Compound & Space group & Method & Theoretical electronic band gap [eV] & measured \\
\hline
Ta2WN & C2/m & r²SCAN & 0.0 & - \\
orthorhombic ZnIn2SnN4 & Pmn2_1 & r²SCAN & 0.3 & - \\
B4C & C2 & HSE & 3.9 & B4C (rhombohedral, R-3m): band gap = 2.1 eV (298 K, listed as direct) \\
tetragonal ordered Hf0.875Zr0.125O2 & I-4m2 & G0W0 with spin-orbit coupling & 6.7 & - \\
rhombohedral Ba2BN2F & R-3m & GGA-PBEsol & 2.2 & - \\
hexagonal Y3Ga2Te2 & P-6m2 & r²SCAN+rVV10 & 0.0 & - \\
triclinic WTe3O12 & P-1 & DD-RSH-CAM with spin-orbit coupling & 4.6 & - \\
cassiterite (tin dioxide) & - & G0W0 with spin-orbit coupling & 3.3 & band gap = 3.6 eV (n-type) \\
monoclinic PbZn8Sn3O16 & P2 & HSE & 2.8 & - \\
Ta2Ni3Be & P63/mmc & r²SCAN & 0.0 & - \\
orthorhombic perovskite strontium hafnate & Pnma & HSE & 5.8 & SrHfO3 (Pnma): band gap = 6.1 eV (film, spectroscopic ellipsometry) \\
tetragonal Ta8ZnAl & P4/mmm & r²SCAN & 0.0 & - \\
tetragonal LaYScAlO6 & P4_2 & evGW0 & 8.2 & - \\
cubic Mn2VAl & Fm-3m & r²SCAN & 0.0 & - \\
Y6C2N & C2/m & r²SCAN+rVV10 & 0.0 & - \\
PbGe2O6 & P-31m & HSE & 1.6 & - \\